{"compound": "lutetium oxide iodide (LuOI)", "space_group": "P4/nmm, #129", "method": "r2SCAN+D3(BJ)", "atomic volume [Å3/atom]": 23, "measured": "volume 22.80 Å³/atom (293 K, diffraction)"}
{"compound": "SnNiO₂", "space_group": "P6₃/mmc, #194", "method": "HISS", "remark": "not the ground state", "atomic volume [Å3/atom]": 13}
{"compound": "Ti₂ZrLuP₂", "space_group": "I4mm, #107", "system": "(001)-plane biaxial strain: -0.75%", "method": "r2SCAN+D3(BJ)", "near-Fermi-level density of states (DOS, window half-width ≈ 0.2 eV) [states/eV per atom]": 0.644, "strain energy per atom [meV/atom]": 1.828, "⟨σ∥⟩ (tension positive) [GPa]": -2.338}
{"compound": "Ba2AlGa3O8", "space_group": "P1", "method": "MACE-MPA-0 (machine-learned potential)", "VRH shear modulus G [GPa]": 34.75, "VRH Young's modulus [GPa]": 90.10, "highest zone-center phonon frequency of the computed cell [cm^-1]": 815.0, "E_mix (ref. BaAl₂O₄ and BaGa₂O₄, both Ama2) [meV/atom]": 1.195, "Poisson's ratio (Voigt–Reuss–Hill average)": 0.296, "polycrystalline P-wave velocity [km s⁻¹]": 5.080}
{"compound": "CuCdZnO3", "space_group": "P-3m1", "method": "r2SCAN+rVV10", "near-Fermi-level density of states (DOS, window half-width ≈ 0.4 eV) [states/eV per atom]": 0.356, "DOS spin polarization near EF [%]": -98.18, "largest on-site spin moment [μ_B]": 0.633}
{"compound": "Ti2GeC", "space_group": "R3m", "method": "HISS", "atomic volume [Å3/atom]": 13}
{"compound": "Sn₇C", "space_group": "Cm, #8", "method": "LDA", "calculated E_gap [eV]": 0.0}
{"compound": "AgBaP", "space_group": "P6₃/mmc, #194", "method": "HSE06", "calculated E_gap [eV]": 0.8}
{"compound": "MgCaTe₂", "space_group": "R3̄m, #166", "method": "TASK", "calculated smallest valence-to-conduction band gap at the same k-point [eV]": 3.963}
{"compound": "WTaSi₂C₄", "space_group": "P3m1, #156", "method": "PBEsol", "C33 [GPa]": 456.9, "C44 [GPa]": 52.69, "Poisson's ratio (Voigt–Reuss–Hill average)": 0.325, "polycrystalline P-wave velocity [km s⁻¹]": 6.457, "polycrystalline transverse sound velocity [km s⁻¹]": 3.291, "ΘD (elastic) [K]": 482.2}
{"compound": "ordered LiMgSb₀.₅P₀.₅", "space_group": "P4mm, #99", "method": "SCAN", "remark": "doubtful", "directionally averaged hole effective mass (harmonic mean) [m₀]": 0.363}
{"compound": "RbKPb2S3", "space_group": "Cm", "method": "r2SCAN", "mass per unit volume [g/cm³]": 4.515, "average nearest-neighbor distance ⟨dNN⟩ [Å]": 2.823, "cell length a [Å]": 14.24, "lattice parameter b [Å]": 4.381, "unit-cell edge length c [Å]": 7.644, "cell angle beta (conventional cell) [°]": 101.5}
{"compound": "cubic rubidium tantalate", "system": "at the lattice parameters of KTaO₃", "method": "PBEsol", "remark": "without LO-TO splitting", "highest Γ-point phonon frequency [cm^-1]": 521}
{"compound": "Sn₄NiCo", "space_group": "P4/mmm, #123", "method": "PBEsol", "in-plane ρλ product [10⁻¹⁶ Ω m²]": 14.49, "c-axis resistivity scaling figure of merit (ρ0λ) [10⁻¹⁶ Ω m²]": 17.30, "Poisson's ratio (Voigt–Reuss–Hill average)": 0.303, "polycrystalline P-wave velocity [km s⁻¹]": 4.384, "polycrystalline transverse sound velocity [km s⁻¹]": 2.329, "ΘD (elastic) [K]": 288.7}
{"compound": "ordered In₀.₅Ga₀.₅Sb₀.₅P₀.₅", "space_group": "Cm, #8", "method": "PET-OMat-S+D3(BJ) (machine-learned potential)", "highest zone-center phonon frequency of the computed cell [cm^-1]": 336.8, "E_mix (ref. InGaP₂ and InGaSb₂, both Cm) [meV/atom]": 41.07}
{"compound": "CuMgCsSe₂", "space_group": "Cmme, #67", "method": "WC", "atomic volume [Å3/atom]": 28}